We ran PBE+U on Ba₂FeGaO₅ (space group No. 46) and found that its average volume per atom is 15.1 A^3/atom.

When NiCu₃Ru₅ (space group No. 44) is calculated with PBEsol, the average volume per atom is 12.4 A^3/atom.

When Ta₇Co (space group No. 229) is calculated with PET-OMat-S (machine-learned potential), the average volume per atom is 17.3 A^3/atom.

We ran SevenNet-l3i5 (machine-learned potential) on MoFe2Pt (space group I-4m2) and found that its average volume per atom is 13.7 A^3/atom.

When B₄P₂NSb (space group No. 156) is calculated with r2SCAN, the average volume per atom is 11.9 A^3/atom.

When Cs₃TaS₄ (space group No. 121) is calculated with r2SCAN, the average volume per atom is 45.7 A^3/atom. Experimentally, Cs3TaS4 (Pnma) has a volume of 35.46 Å³/atom (153 K, diffraction).

We ran r2SCAN-L on Hf₂Mo₃N₄ (space group No. 164) and found that its average volume per atom is 11.6 A^3/atom.

When BaYMn4P4 (space group P4/mmm) (at 1.5 GPa) is calculated with SevenNet-l3i5 (machine-learned potential), the average volume per atom is 16.3 A^3/atom.